crystal & symmetry & method & V/N [Å³/atom] & experiment \\
\hline
Zr$_3$Nb$_3$Pt$_2$ & R32, #155 & PET-OMAD-S (machine-learned potential) & 18 & - \\
Ti5PtZn2 & I4/mmm & MACE-MPA-0 (machine-learned potential) & 16 & - \\
Zr$_2$NiCu & P2$_1$/m, #11 & r2SCAN meta-GGA & 17 & - \\
ScPd & Cmcm, #63 & GGA-PBEsol & 18 & ScPd (Pm-3m): volume 17.69 Å³/atom (diffraction) \\
La$_2$Pt$_2$Au & P4/mbm, #127 & r2SCAN meta-GGA & 24 & - \\
W$_3$SeS$_4$Te & Cm, #8 & HSE06+D3 & 20 & - \\
Ni$_2$HfGe$_2$ & I4/mmm, #139 & GGA-PBEsol & 14 & - \\
Mg$_4$Ag$_3$Ga & P4/mmm, #123 & SevenNet-l3i5 (machine-learned potential) & 19 & - \\
Al$_4$GaB$_5$P$_8$As$_2$ & Cm, #8 & r2SCAN meta-GGA & 16 & - \\
Ca3InN3 & P63/m & PET-MAD-S 1.6 (machine-learned potential) & 17 & - \\
ordered Mg$_{0.2}$Cd$_{0.8}$S$_{0.6}$Te$_{0.4}$ & Cm, #8 & HSE06 hybrid DFT & 29 & - \\
Cu$_3$Ga$_3$S$_2$O$_4$ & P-1, #2 & GGA-PBEsol & 13 & - \\
YHOSe & P2$_1$/m, #11 & r2SCAN+D3(BJ) & 17 & - \\
InGa$_2$P$_2$Sb & Imm2, #44 & r2SCAN+rVV10 & 24 & - \\
ordered CdSn$_{0.25}$Ge$_{0.75}$As$_2$ & C2, #5 & GGA-PBEsol & 26 & - \\
Na2CdSiSe2S2 & C2 & r2SCAN meta-GGA & 23 & - \\